With rev-vdW-DF2, we obtain for Hf4SnS9Se (P3m1) a volume of 22.4 Å^3/atom. With HSE06, we obtain for K<sub>2</sub>CdGeSe<sub>3</sub>S (No. 35) a volume of 27.6 Å^3/atom. With PET-MAD-S 1.6 (machine-learned potential), we obtain for Al<sub>3</sub>Se<sub>2</sub>S (No. 12) (Immm ordering) a volume of 18.7 Å^3/atom. With SCAN, we obtain for AlB2-type WB<sub>2</sub> (No. 191) a volume of 8.7 Å^3/atom. Measurements on it find a volume of 8.03 Å³/atom (diffraction). With PBEsol, we obtain for Pd<sub>3</sub>Co<sub>2</sub>In<sub>2</sub> (No. 12) (-1.5% (100) biaxial strain) a volume of 14.7 Å^3/atom. With r2SCAN+D3(BJ)-ATM, we obtain for Y<sub>3</sub>ScO<sub>6</sub> (No. 146) ([0001] axis strained uniaxially by +0.8%) a volume of 13.7 Å^3/atom. With MACE-MPA-0+D3(BJ) (machine-learned potential), we obtain for AgAlSeSO<sub>8</sub> (No. 12) (C2/m configuration, 0% heteroatomic pairs) (remark: doubtful: it relaxed to a cell whose proportions differ from the given one's by over 8%) a volume of 12.9 Å^3/atom. With SevenNet-0+D3(BJ) (machine-learned potential), we obtain for C<sub>18</sub>H<sub>8</sub>N<sub>4</sub>O<sub>2</sub> (No. 12) ([100] axis strained uniaxially by +1%) a volume of 9.4 Å^3/atom. Experimentally, unstrained C18H8N4O2 (C2/m) has a volume of 10.04 Å³/atom (296 K, diffraction). Calculations on Ba<sub>2</sub>Sc<sub>2</sub>Sn<sub>2</sub>O (No. 139) with MACE-MPA-0 (machine-learned potential) yield a volume of 27.5 Å^3/atom. With r2SCAN, we obtain for Sn<sub>2</sub>Sb<sub>2</sub>Te<sub>3</sub>S<sub>2</sub> (No. 8) (-1.5% (100) biaxial strain) a volume of 30.9 Å^3/atom. With PBEsol+D3, we obtain for CF5NS2 (P-1) (at 3 GPa) a volume of 11.8 Å^3/atom. In experiments on CF5NS2 (P-1) at ambient pressure, the volume is 15.72 Å³/atom (diffraction). With MACE-MPA-0 (machine-learned potential), we obtain for V<sub>2</sub>Re<sub>7</sub> (No. 164) a volume of 14.6 Å^3/atom. Calculations on RhCu<sub>4</sub>Al<sub>5</sub> (No. 12) (+3% (010) biaxial strain) with PET-OMAD-S (machine-learned potential) yield a volume of 14.3 Å^3/atom. With GFN1-xTB (tight binding), we obtain for Ti2SnPtS8 (P2/m) (remark: doubtful: it relaxed to a cell whose proportions differ from the given one's by over 8%) a volume of 16.6 Å^3/atom. With r2SCAN+rVV10, we obtain for HfMoSn<sub>2</sub>Se<sub>8</sub> (No. 12) (-0.75% (010) biaxial strain) a volume of 24.8 Å^3/atom. With SevenNet-0 (machine-learned potential), we obtain for RbLiH2Br2Cl2 (C2) (-2.4% uniaxial strain along [010]) a volume of 27.3 Å^3/atom.